When ZrTi₃Nb₂N₆ (P4/mmm) (+4.5% [100] uniaxial strain, lateral dimensions fixed) is calculated with GGA-PBEsol, the calculated band gap Eg is 0.00 eV.
We ran GLLB-SC on zinc blende ZnTe (ε_biax = +1% in the (110) plane) and found that its calculated band gap Eg is 1.92 eV. Experimentally, unstrained ZnTe (F-43m) has a band gap of 2.26 eV (bulk).
When LaIn₃ (Pm3̄m) is calculated with RPBE, the calculated band gap Eg is 0.00 eV. Experiment gives it a band gap of 0 eV (AuCu3 type, a metal, no gap).
We ran GGA-PBE on Ga₃AlN₂As₂ (P3m1) (P = 2.5 GPa) and found that its calculated band gap Eg is 0.00 eV.
We ran DFT-LDA on hexagonal diamond Si (P6₃/mmc) and found that its calculated band gap Eg is 0.27 eV. Experiment gives it a band gap of 1.2 eV (4-layer polytype, optical transmission).
We ran vdW-DF-C09 on ordered Ta₀.₅Nb₀.₅C (P6̄m2) and found that its calculated band gap Eg is 0.00 eV.
When ordered Ga₀.₅Al₀.₅N (Cm) (ε_biax = +2.4% in the (001) plane) is calculated with HSE06@PBE, the calculated band gap Eg is 3.68 eV.
We ran PBEsol+D3(BJ) on ordered In₀.₅Ga₀.₅Se (R3m) and found that its calculated band gap Eg is 0.43 eV.
When Na3As-type Na₃Sb is calculated with PBE0, the calculated band gap Eg is 1.72 eV. In the lab, Na3Sb (P63/mmc) shows a band gap of 1.1 eV (hexagonal, Na3As type, n-type).
We ran GGA-PBEsol on PtPd₅ (Pmmm) and found that its calculated band gap Eg is 0.00 eV.
When LuFe4P12 (Im-3) is calculated with GGA-PBE, the calculated band gap Eg is 0.00 eV.
When Hf3Ti5Si8 (Pmm2) is calculated with GGA-PBEsol, the calculated band gap Eg is 0.00 eV.
When AgAuS (Cmcm) is calculated with PW91, the calculated band gap Eg is 0.39 eV.
When ZrPtSi (Pnma) (on the lattice of TiPtSi) is calculated with GGA-PBE, the calculated band gap Eg is 0.00 eV.
When InGaO₃ (Cm) (-3.6% [010] uniaxial strain) is calculated with r2SCAN meta-GGA, the calculated band gap Eg is 1.74 eV. In the lab, unstrained InGaO3 (β-Ga2O3 type, C2/m) shows a band gap of 3.3 eV (approximate).
When VSn2S6 (P-3m1) is calculated with DFT-LDA, the calculated band gap Eg is 0.00 eV.
When NaCoO₂ (Pmmn) is calculated with vdW-DF-cx, the calculated band gap Eg is 0.00 eV.
When CaPbTi₂O₆ (P4/mmm) is calculated with HSE06 hybrid DFT, the calculated band gap Eg is 3.25 eV.
We ran HSE06@PBE on Ba₃WO₆ (Fm3̄m) and found that its calculated band gap Eg is 4.32 eV.
When LuNiFeO₄ (R3m) (ε_biax = -1% in the (0001) plane) is calculated with GGA-PBE, the calculated band gap Eg is 0.00 eV.
When 2H-SnS₂ (-2.4% [11̄00] uniaxial strain) is calculated with PBEsol+D3, the calculated band gap Eg is 1.01 eV. In experiments on unstrained SnS2 (hexagonal, P-3m1), the band gap is 2.3 eV.
We ran HSE06 hybrid DFT on a 2D form of ordered Ge₀.₅Sn₀.₅S₂ and found that its calculated band gap Eg is 1.86 eV.
When ordered In₀.₅Al₀.₅N (P3m1) is calculated with GLLB-SC, the calculated band gap Eg is 1.49 eV. Measurements on In0.5Al0.5N (alloy, wurtzite, P63mc) find an optical gap of 2.56 eV (film, sputtered on sapphire, degenerate n-type 10^20-10^21 cm-3, Burstein-Moss shifted).
When InBP₂ (R3m) (ε_biax = +2.4% in the (0001) plane) is calculated with r2SCAN meta-GGA, the calculated band gap Eg is 0.27 eV.
We ran HSE06 hybrid DFT on a 2D form of ScSbSeTe₂ and found that its calculated band gap Eg is 1.32 eV.
When ordered AlAs₀.₅Sb₀.₅ (P4̄m2) (+2% [110] uniaxial strain) is calculated with GGA-PBE, the calculated band gap Eg is 0.66 eV.
We ran DFT-LDA on NiTi₃ (R3̄m) (using the NiAl₃ cell parameters) and found that its calculated band gap Eg is 0.00 eV.
When a 2D form of Sn₄Se₃STe₄ (biaxially strained in plane by -1%) is calculated with r²SCAN+D3(BJ), the calculated band gap Eg is 0.00 eV.
When Li₂WO₄ (Fd3̄m) is calculated with GGA-PBE (remark: doubtful), the calculated band gap Eg is 4.76 eV. Experimentally, Li2WO4 (R-3) has an optical gap of 4.1 eV (direct allowed Tauc fit, UV-Vis Kubelka-Munk Tauc plot).
We ran GW (G0W0@PBE) on Li₂ScInO₄ (I4̄m2) and found that its calculated band gap Eg is 4.61 eV.
When antifluorite Mg₂Pb (P = 1.5 GPa) is calculated with GW (G0W0@PBE), the calculated band gap Eg is 0.19 eV.
We ran HSE06 hybrid DFT on PbTiO₂Se (P4mm) and found that its calculated band gap Eg is 1.33 eV.